Simulation summary

compound & space group & system & functional & remark & static dielectric constant & expt. \\
\hline
CsNaHgS2 & I-4m2 & - & DFT-PBEsol & doubtful & 15.6 & - \\
SrLuCuSe2S & Cmc21 & - & DFT-PBEsol & doubtful & 16.1 & - \\
Cs2PoBrCl5 & I4mm & - & r²SCAN+D3(BJ)-ATM & - & 6.5 & - \\
KScTe2 & R3m & - & DFT-r2SCAN & - & 14.2 & - \\
baddeleyite-type titanium(IV) oxide & P21/c & strained +1.5% in shear between [100] and [010] & DFT-PBEsol & - & 27.4 & unstrained TiO2 (rutile, P42/mnm): static permittivity 173 (single crystal, along the principal crystal axis) \\
Cd6Te5Se & P31m & - & DFT-PBEsol & doubtful & 11.5 & - \\
CsSc2F7 & Cmmm & - & DFT-PBEsol & - & 10.0 & - \\
cadmium diphosphide (CdP2) & Pna21 & - & DFT-r2SCAN & - & 10.6 & - \\
ordered Al0.8Ga0.2N & Immm & biaxially strained by -3.6% in the (001) plane, cell otherwise fixed & r²SCAN+D4 & - & 16.3 & - \\
ordered AlAs0.25P0.75 & Amm2 & - & DFT-PBEsol & - & 10.8 & - \\
RbCdYBr5Cl & P1 & under uniaxial strain of +2% in the [001] direction, other dimensions fixed & DFT-r2SCAN & - & 6.7 & - \\
ZnGa2SiN4 & I-42m & using the ZnGa2GeN4 cell parameters & DFT-r2SCAN & - & 10.4 & - \\
PbMg4SeTe4 & I4/mmm & 6 GPa & DFT-PBEsol & doubtful & 24.7 & - \\
ordered Zn0.5Hg0.5O & C2/c & under biaxial strain of -3% in the (001) plane & DFT-r2SCAN & doubtful & 13.6 & - \\
ordered Ba0.5Sr0.5Te & R-3m & ε_[11-20] = -1.5%, uniaxial & DFT-r2SCAN & - & 10.9 & - \\
CsI2 & C2/m & - & DFT-PBEsol & - & 10.9 & - \\
RbNa2P & Fm-3m & - & DFT-PBEsol & doubtful: two programs disagree under PBEsol & 21.9 & - \\
orthorhombic lanthanum gallium oxide & Pnma & under biaxial strain of +1.5% in the (001) plane & r²SCAN+D4 & - & 27.5 & unstrained LaGaO3 (perovskite, Pnma): static permittivity 25 (298 K) \\
LaNaOSe & P4/nmm & using the LaAgOSe cell parameters & r²SCAN+D3(BJ) & - & 13.7 & - \\
calcium silicofluoride (CaSiF6) & Fm-3m & using the CaTiF6 cell parameters & DFT-r2SCAN & - & 6.2 & - \\
K2SrSnTe4 & I-42m & - & DFT-PBEsol & doubtful & 11.8 & - \\
Rb2ZrF4Cl2 & C2/m & using the Rb2TiF4Cl2 cell parameters & DFT-r2SCAN & - & 6.4 & - \\
Sr4Ti3O10 & I4/mmm & - & r²SCAN+D3(BJ) & - & 210.2 & static permittivity 76.1 (Ruddlesden-Popper n=3, ceramic, 300 K, dielectric measurement) \\
Na2CdI4 & Cmmm & - & PBEsol+D3(BJ) & - & 7.5 & - \\
cubic boron nitride & - & ε_[001] = -1%, uniaxial & DFT-r2SCAN & - & 6.9 & unstrained BN (F-43m): static permittivity 7.1 (300 K, infrared reflectivity) \\
ordered Mg0.25Zn0.5Cd0.25S0.75Se0.25 & Cm & - & DFT-r2SCAN & - & 8.4 & - \\
Rb2LiTlCl6 & Fm-3m & - & DFT-r2SCAN & - & 14.4 & - \\
Sr2SeH2 & I4/mmm & - & DFT-r2SCAN & - & 12.2 & - \\
SrCaZrPbO6 & R3 & under uniaxial strain of +1.6% in the [1-100] direction, other dimensions fixed & DFT-PBEsol & - & 23.3 & - \\
ordered In0.2Ga0.4Al0.4N & Imm2 & - & DFT-PBEsol & - & 10.2 & - \\
calcium thioaluminate (CaAl2S4) & Cccm & - & DFT-r2SCAN & - & 9.8 & - \\
Tl3BiSe3 & R3m & - & DFT-PBEsol & doubtful & 30.8 & - \\